r2SCAN meta-GGA gives the Cu_Bi defect in Bi₄Si₃O₁₂ in I-43d (1 in 8) a computed largest E_g near the Fermi energy of 4.147 eV and a computed gap between the highest occupied and lowest unoccupied levels of 0.331 eV. When undoped Bi4Si3O12 (I-43d) is measured, the optical gap is 4.35 eV (single crystal, transmission cut-off wavelength).
HSE06 hybrid DFT predicts that Zr6C3N2 in C2/m (remark: doubtful: it includes the strain energy of another functional's geometry) has a formation energy per atom of -1.35 eV atom⁻¹.
r2SCAN+D3(BJ)-ATM gives a 2D form of CaOCl in C2/m (3 layers) a conduction band minimum below the vacuum level of 4.23 eV.
DFT (PBEsol) predicts that the Va_Ca× defect (next to 6 Au, 4 Ca and 6 Si) in Ca₄Au₅Si₃ in Cm (36-atom cell) has an average DOS within approximately ±0.4 eV of the Fermi level of 0.373 states/eV per atom.
r2SCAN meta-GGA predicts that the YAu₂Al₂ (100) surface in I4/mmm (8.2 Å film) has a surface formation energy of 1.39 J/m2.
r2SCAN meta-GGA gives the Mgᵢ× defect in Mg₃RuRh₂Sn₃ in P-62m (27-atom cell) a maximum host-atom displacement of 0.722 Å.
DFT (PBEsol) gives the (010) surface of InGaBP3 in Cm (3.7 Å film) an ionization energy of 5.43 eV.
HSE06 hybrid DFT predicts that the Mn_Ti defect in Ni3Sn-type Ti₃In (1 in 18) has an electron spin polarization in an energy window around E_F of -9.57 %, a total spin moment per cell of 4.346 μB and a largest on-site spin moment of 4.302 μB.
vdW-DF3-opt2 predicts that the CsAlTe₂ (100) surface in I4/mcm (13.5 Å film) has an ionization energy of 5.34 eV.
HSE12s predicts that the ScHfP₂ (10-10) surface in R-3m (10.6 Å film) (remark: doubtful: it includes the strain energy of another functional's geometry) has a surface formation energy of 2.16 J/m2.
r2SCAN meta-GGA predicts that the Co_Ni× defect (next to 9 Co and 3 Ni) in Co₁₃Ni₃ in Amm2 (32-atom cell, Ni-rich) has a ΔE_f of 0.06 eV.
rev-vdW-DF2 gives the RhPtGe₂ (010) surface in Pmn2₁ (11.1 Å film) (remark: doubtful: it includes the strain energy of another functional's geometry) a surface formation energy of 2.07 J/m2.
MS-B86bl predicts that the Mg₄PdAl (100) surface in I422 (6.7 Å film) has a computed energy band gap of 0.00 eV.
HSE06 hybrid DFT predicts that ScAg₅O₉ in P1 (close pair) has a computed largest E_g near the Fermi energy of 1.763 eV, a computed gap between the highest occupied and lowest unoccupied levels of 1.763 eV and a pair association energy (negative favors association) of -0.200 eV.
r2SCAN+rVV10 gives Na substituting for Sb in SnSb2Te4 in R-3m (1 in 8) a unit cell dimension a of 4.311 Å, a unit cell dimension c of 41.58 Å, an average of the 6 shortest interatomic distances from the doping site of 3.130 Å and a ΔV_atom/V_atom of -2.171 %.
HSE06 hybrid DFT gives Ge substituting for In (site 3 of 3) in In7Te10 in R32 (1 in 14) a computed largest E_g near the Fermi energy of 0.515 eV, a computed gap between the highest occupied and lowest unoccupied levels of 0.311 eV, a total spin moment per cell of 1 μB and a largest on-site spin moment of 0.132 μB.